Calculated properties

Calculations on AgLaSSrTe<sub>2</sub> (Cmcm) with HSEsol yield a computed largest gap near E<sub>F</sub> of 1.434 eV and a computed HOMO-LUMO energy gap ΔE<sub>HL</sub> of 1.434 eV. With HISS, we obtain for the Va<sub>Mn</sub><sup>0</sup> defect in Cs<sub>3</sub>H<sub>5</sub>Mn (I4/mcm) (supercell size: 36 atoms) a computed largest gap near E<sub>F</sub> of 1.470 eV, a computed HOMO-LUMO energy gap ΔE<sub>HL</sub> of 0.061 eV, a total spin magnetic moment of the cell of 13 Bohr magnetons and a maximum atom-resolved spin moment of 3.849 Bohr magnetons. With r2SCAN0, we obtain for a neutral Lu vacancy in LuScB2O6 (R-3) (40-atom cell) a computed largest gap near E<sub>F</sub> of 5.343 eV, a computed HOMO-LUMO energy gap ΔE<sub>HL</sub> of 0.000 eV, a total spin magnetic moment of the cell of 3 Bohr magnetons and a maximum atom-resolved spin moment of 0.375 Bohr magnetons. Calculations on the Bi<sub>Se</sub> defect in ordered MoSSe<sub>0.5</sub>Te<sub>0.5</sub> (P3m1) (1/4 substitution) with rVV10 yield a computed largest gap near E<sub>F</sub> of 0.342 eV and a computed HOMO-LUMO energy gap ΔE<sub>HL</sub> of 0.000 eV. With HISS, we obtain for the As<sub>O</sub> defect in LiORb (Pnma) (1/8 substitution) (remark: doubtful) a computed largest gap near E<sub>F</sub> of 1.478 eV. Calculations on zinc-blende MgSe (F-43m) with DD-RSH-CAM yield a computed largest gap near E<sub>F</sub> of 4.406 eV and a computed HOMO-LUMO energy gap ΔE<sub>HL</sub> of 4.406 eV. When it is measured, the band gap is 4.0 eV (zincblende). With HISS, we obtain for the Ge<sub>Sn</sub> defect in AgS<sub>4</sub>ScSn (Imma) (1/4 substitution) (remark: doubtful) a computed largest gap near E<sub>F</sub> of 1.206 eV. With r2SCAN, we obtain for Sn substituting for Ge (site 4 of 8) in Ge11Si (C2) (1 in 33) a computed largest gap near E<sub>F</sub> of 0.372 eV and a computed HOMO-LUMO energy gap ΔE<sub>HL</sub> of 0.372 eV. With PBEsol+D3(BJ), we obtain for the As<sub>P</sub><sup>0</sup> defect (site 1 of 6) in AsIn<sub>7</sub>P<sub>6</sub> (P1) (supercell size: 28 atoms) a computed largest gap near E<sub>F</sub> of 0.555 eV and a computed HOMO-LUMO energy gap ΔE<sub>HL</sub> of 0.555 eV. With HSE06+D3(BJ), we obtain for TiS3 (P21/m) a computed largest gap near E<sub>F</sub> of 1.061 eV and a computed HOMO-LUMO energy gap ΔE<sub>HL</sub> of 1.061 eV. In the lab, TiS3 (P21/m) shows an optical gap of 1.0 eV (rounded literature value). Calculations on Sb substituting for Ca in Ca2Al2O5 (Ima2) (1 in 8) with DD-RSH-CAM (remark: doubtful) yield a computed largest gap near E<sub>F</sub> of 3.191 eV. Calculations on the Cr<sub>i</sub><sup>0</sup> defect in AgCrS<sub>4</sub>Ti (P2/m) (supercell size: 28 atoms) with OFR2 (remark: doubtful: the moment doesn't fit the electron count, so bands are partly filled on this k-mesh) yield a computed largest gap near E<sub>F</sub> of 0.293 eV and a computed HOMO-LUMO energy gap ΔE<sub>HL</sub> of 0.000 eV.